{"compound": "TiNbV2N4", "space_group": "P3m1, no. 156", "method": "PET-OMat-S (machine-learned potential)", "formation enthalpy [eV per atom]": -1.17}
{"compound": "BaHOBr", "space_group": "P63mc, no. 186", "method": "DFT-PBEsol", "remark": "without LO-TO splitting", "highest optical phonon frequency at Γ [cm-1]": 3612}
{"compound": "zinc blende MgTe", "experiment": "band gap 3.6 eV", "method": "DFT-r2SCAN", "calculated min. direct gap [eV]": 3.105}
{"compound": "TaNbW3", "space_group": "I4mm", "method": "SevenNet-l3i5 (machine-learned potential)", "C44 [GPa]": 69.97, "Poisson's ratio (Voigt–Reuss–Hill average)": 0.384, "longitudinal sound velocity v_l (polycrystalline) [km/s]": 4.644, "S-wave velocity of the polycrystalline material [km/s]": 2.016, "Debye temperature from elastic wave velocities [K]": 264.7}
{"compound": "Ta2WV2C5", "space_group": "P3m1, no. 156", "method": "DFT-HSE06", "remark": "doubtful: it includes the strain energy of another functional's geometry", "formation enthalpy [eV per atom]": -0.16}
{"compound": "LaRu2As2", "space_group": "I4/mmm, no. 139", "method": "PET-OMAD-S (machine-learned potential)", "remark": "without LO-TO splitting", "highest optical phonon frequency at Γ [cm-1]": 269}
{"compound": "CdCN2", "space_group": "R-3m, no. 166", "system": "+3.6% shear strain between [11-20] and [1-100]", "method": "DFT (LDA)", "static dielectric constant": 11.5}
{"compound": "MgAg2GeSe4", "space_group": "I-4", "method": "DFT (LDA)", "formation enthalpy [eV per atom]": -0.39}
{"compound": "Ni3Ge", "space_group": "I4/mmm, no. 139", "method": "SG4", "near-Fermi-level density of states (DOS, window half-width ≈ 0.2 eV) [states/eV per atom]": 0.670, "average band velocity magnitude at E_F [10⁵ m/s]": 3.616, "intraband plasma frequency ω_p (isotropic average) [eV]": 5.200, "Drude ħω_p (ab-plane component) [eV]": 4.438, "Drude plasma energy ħω_p along the c axis [eV]": 6.460, "direction-averaged resistivity scaling figure of merit (ρ_0λ) [10⁻¹⁶ Ω m²]": 8.552}
{"compound": "BaCuBi", "space_group": "P-6m2, no. 187", "method": "DFT (LDA)", "formation enthalpy [eV per atom]": -0.56}
{"compound": "TiTe2", "space_group": "P63mc, no. 186", "experiment": "TiTe2 (P-3m1): volume 26.76 Å³/atom (diffraction)", "method": "r2SCAN+D3(BJ)", "mean atomic volume [Å^3/atom]": 27.5}
{"compound": "Cu2HgSiSeTe3", "space_group": "Cm, no. 8", "method": "r2SCAN+SOC", "remark": "doubtful: the gap is so narrow that the bands may be crossed or inverted", "calculated energy gap [eV]": 0.06}
{"compound": "Al4P3As", "space_group": "Amm2, no. 38", "method": "GFN1-xTB (tight binding)", "lowest Γ-point phonon frequency excluding acoustic modes (imaginary reported as negative) [cm-1]": 68.58}
{"compound": "AlBiO4", "space_group": "Cmmm, no. 65", "method": "WC", "calculated energy gap [eV]": 0.00}
{"compound": "RbLaS2", "space_group": "R-3m, no. 166", "method": "DFT (LDA)", "lowest Γ-point phonon frequency excluding acoustic modes (imaginary reported as negative) [cm-1]": 75.82}
{"compound": "Ba2LaTaO6", "space_group": "C2/m, no. 12", "system": "at 2.5 GPa", "method": "DFT-HSE06", "remark": "without LO-TO splitting", "highest optical phonon frequency at Γ [cm-1]": 808}
{"compound": "AgCuSn", "space_group": "I4mm, no. 107", "method": "DFT (LDA)", "mean atomic volume [Å^3/atom]": 16.8}
{"compound": "TaCu2", "space_group": "I4/mmm, no. 139", "method": "BEEF-vdW", "mean atomic volume [Å^3/atom]": 14.3}
{"compound": "CaLa2Mg", "space_group": "P4/mmm, no. 123", "system": "on the lattice of CaLa2Zn", "method": "DFT-PBEsol", "bulk resistivity at room temperature [μΩ cm]": 59.0}
{"compound": "rock salt TiC", "system": "+1% uniaxial strain along [110]", "method": "MS-B86bl", "near-Fermi-level density of states (DOS, window half-width ≈ 0.2 eV) [states/eV per atom]": 0.135, "energy relative to the unstrained structure [meV/atom]": 1.209, "uniaxial normal stress (compression negative) [GPa]": 4.244}
{"compound": "Nb3Ru", "space_group": "Pm-3n", "method": "DFT (LDA)", "remark": "doubtful", "near-Fermi-level density of states (DOS, window half-width ≈ 0.4 eV) [states/eV per atom]": 0.737}
{"compound": "Ag2HgSnS3Se", "space_group": "Cm", "method": "DFT-r2SCAN", "mean atomic volume [Å^3/atom]": 25.5}
{"compound": "MoAl", "space_group": "Pm-3m, no. 221", "method": "DFT (LDA)", "near-Fermi-level density of states (DOS, window half-width ≈ 0.2 eV) [states/eV per atom]": 1.334, "average band velocity magnitude at E_F [10⁵ m/s]": 4.490}
{"compound": "B5N3PAs", "space_group": "Imm2, no. 44", "system": "+0.75% shear strain between [001] and [100]", "method": "GFN1-xTB (tight binding)", "calculated min. direct gap [eV]": 2.899}
{"compound": "M'-YTaO4", "space_group": "P2/c", "system": "-1% biaxial strain in the (010) plane", "experiment": "YTaO4 (P2/c): optical gap 5.1 eV (at an unstated temperature, from absorption and luminescence, on a powder)", "method": "DFT-HSE06", "calculated energy gap [eV]": 5.71}
{"compound": "Rb3KH4", "space_group": "Cmmm, no. 65", "method": "DFT-HSE06", "arithmetic mean of the Voigt and Reuss shear moduli [GPa]": 9.32, "Young's modulus E in the Hill approximation [GPa]": 22.39, "Poisson's ratio (Voigt–Reuss–Hill average)": 0.202, "longitudinal sound velocity v_l (polycrystalline) [km/s]": 3.239, "S-wave velocity of the polycrystalline material [km/s]": 1.980, "Debye temperature from elastic wave velocities [K]": 219.3}
{"compound": "SrAuSF", "space_group": "P4/nmm, no. 129", "method": "DD-RSH-CAM", "calculated min. direct gap [eV]": 2.003}
{"compound": "ScGa2AlO6", "space_group": "C2/m, no. 12", "method": "MACE-MPA-0+D3(BJ) (machine-learned potential)", "remark": "doubtful: the cell is unstable against strain in DFT", "compression modulus [GPa]": 182}
{"compound": "Sc3C2", "space_group": "P-3m1, no. 164", "method": "rev-vdW-DF2", "mean atomic volume [Å^3/atom]": 16.2}
{"compound": "InGa3SbAs3", "space_group": "Amm2", "system": "at 1 GPa", "method": "SevenNet-l3i5 (machine-learned potential)", "lowest Γ-point phonon frequency excluding acoustic modes (imaginary reported as negative) [cm-1]": 51.35}
{"compound": "TiAuIn2", "space_group": "P4/mmm, no. 123", "method": "BLYP", "mean atomic volume [Å^3/atom]": 20.9}
{"compound": "Sr2InO4", "space_group": "I4/mmm, no. 139", "method": "SevenNet-0 (machine-learned potential)", "arithmetic mean of the Voigt and Reuss shear moduli [GPa]": 43.18, "Young's modulus E in the Hill approximation [GPa]": 113.6, "C11 [GPa]": 169.9, "C12 [GPa]": 56.61, "C13 [GPa]": 68.41, "C33 [GPa]": 205.2}